| Crystal | Space group | System | experiment | Theory | Remark | Result |
|---|---|---|---|---|---|---|
| tetragonal In2AlSe4 | #82 | biaxially strained by -1.5% in the (001) plane | - | PET-OMat-S (machine-learned potential) | - | energy relative to the unstrained cell 1.168 meV/atom; mean in-plane stress, positive in tension -0.417 GPa |
| Pd2AuMg | P42/mmc | +0.5% uniaxial strain along [110] | - | r2SCAN | - | mean transverse strain -0.168 % |
| cubic NiInSn | #216 | - | - | PET-OMat-S (machine-learned potential) | - | bulk modulus 78 GPa |
| B2Cl3I3 | P-6 | - | - | mBEEF | - | mean electron effective mass 2.14 m_e |
| orthorhombic GaSCl | #38 | biaxially strained by +1.5% in the (001) plane | - | LDA | - | hole mass (harmonic mean over directions) 2.334 m_e |
| orthorhombic Li8SnPbO8 | #38 | - | - | DD-RSH-CAM | - | calculated band gap 5.24 eV |
| monoclinic Mo5Ni2 | #12 | under an applied pressure of 6 GPa | - | r2SCAN+rVV10 | - | calculated band gap 0.00 eV |
| monoclinic MnPd4Pt | #12 | biaxially strained by +3% in the (001) plane | - | PBEsol | - | volume 15.0 Å³/atom |
| hexagonal TaCu3 | #187 | - | - | HSE06 | - | density of states within about 0.2 eV of the Fermi level 0.446 states/eV per atom; mean Fermi velocity 5.628 10⁵ m/s; shear modulus (Hill average) 40.64 GPa; Young's modulus (Hill average) 110.6 GPa; elastic constant C11 187.0 GPa; elastic constant C12 127.2 GPa |
| tetragonal Ti2Fe2RhPtAl2 | #115 | - | - | HSE06 | doubtful | density of states within about 0.2 eV of the Fermi level 0.170 states/eV per atom; spin polarisation near the Fermi level 99.67 %; largest spin moment on one atom 1.703 μB |
| monoclinic SiO2 (silicon dioxide) | #9 | - | SiO2 (P42/mnm): optical gap = 8.75 eV (single crystal, 290 K, optical absorption threshold) | HSE06 | - | calculated smallest direct gap 7.419 eV |
| triclinic C20H14F4O4 | #2 | under an applied pressure of 1 GPa | - | r2SCAN+D3(BJ) | without LO-TO splitting | highest zone-center phonon frequency 3261 cm-1 |
| rhombohedral Cu3Ni2AgIn2 | #160 | - | - | optB88-vdW | doubtful: it includes the strain energy of another functional's geometry | formation energy 0.09 eV/atom |
| rutile TiO2 | P42/mnm | - | formation enthalpy = -218 kcal/mol, or -3.151 eV/atom (rutile, 298 K) | MS1 | - | formation energy -3.23 eV/atom |
| orthorhombic PbZnTe2 | #38 | - | - | rev-vdW-DF2 | - | volume 30.1 Å³/atom |
| tetragonal Cr3Rh4 | #139 | - | - | AM05 | - | density of states within about 0.2 eV of the Fermi level 0.982 states/eV per atom |
| orthorhombic CuAuIn | #74 | - | - | r2SCAN | - | volume 19.2 Å³/atom |
| orthorhombic CSe2 (carbon diselenide) | #64 | - | - | evGW0+BSE | - | binding energy of the lowest direct exciton 2.136 eV; refractive index at 589 nm with excitons 1.966 |
| trigonal Pt2Pb3 | #164 | - | - | AM05 | - | density of states within about 0.2 eV of the Fermi level 0.429 states/eV per atom; shear modulus (Hill average) 18.85 GPa; Young's modulus (Hill average) 52.74 GPa; elastic constant C11 114.7 GPa; elastic constant C12 82.53 GPa; elastic constant C13 75.10 GPa |
| Rh2VAl | Fm-3m | - | - | PET-OMat-S (machine-learned potential) | - | elastic constant C11 180.7 GPa; elastic constant C12 210.8 GPa; elastic constant C44 91.89 GPa |
| triclinic C10H8N2S | #2 | under an applied pressure of 1.5 GPa | - | r2SCAN+D3(BJ) | - | lowest optical phonon at the zone centre (negative if imaginary) 69.34 cm⁻¹ |
| orthorhombic GaAl2N3 | #44 | - | - | MS2 | - | median energy of the optical transitions 8.547 eV |
| rhombohedral HfZrVTe6 | #146 | - | - | MGGAC | - | density of states within about 0.2 eV of the Fermi level 0.493 states/eV per atom; spin polarisation near the Fermi level 60.76 %; largest spin moment on one atom 2.030 μB |
| Zr3S4Te2 | P3m1 | at 3 GPa | - | r2SCAN+D3(BJ) | - | change in volume -7.205 % |
| C28H20F4N6 | P21/m | at 3 GPa | C28H20F4N6 (P21/m) at ambient pressure: volume = 10.27 Å³/atom (150 K, diffraction) | PET-OMAD-S+D3(BJ) (machine-learned potential) | - | volume 8.5 Å³/atom |
| Ru5Ge | Cmmm | on the lattice of Ni5Ge | - | r2SCAN | - | density of states within about 0.2 eV of the Fermi level 0.823 states/eV per atom |
| monoclinic CsNa2TaTeSe3 | #8 | - | - | r2SCAN | - | formation energy -1.16 eV/atom |
| orthorhombic CaSnCd2O4 | #39 | - | - | LDA | doubtful: it includes the strain energy of another functional's geometry | formation energy -1.84 eV/atom |
| monoclinic AuCl3 (gold trichloride) | #14 | - | volume = 26.81 Å³/atom (diffraction) | r2SCAN+D3(BJ) | - | volume 25.9 Å³/atom |
| tetragonal CrCu3 | #139 | - | - | r2SCAN | not the ground state | volume 12.5 Å³/atom |
| orthorhombic Ca4TiSiO8 | #65 | - | - | r2SCAN | doubtful | hole mass (harmonic mean over directions) 1.394 m_e |
| trigonal Sn2TaSe4Te2 | #156 | - | - | rev-vdW-DF2 | - | volume 26.3 Å³/atom |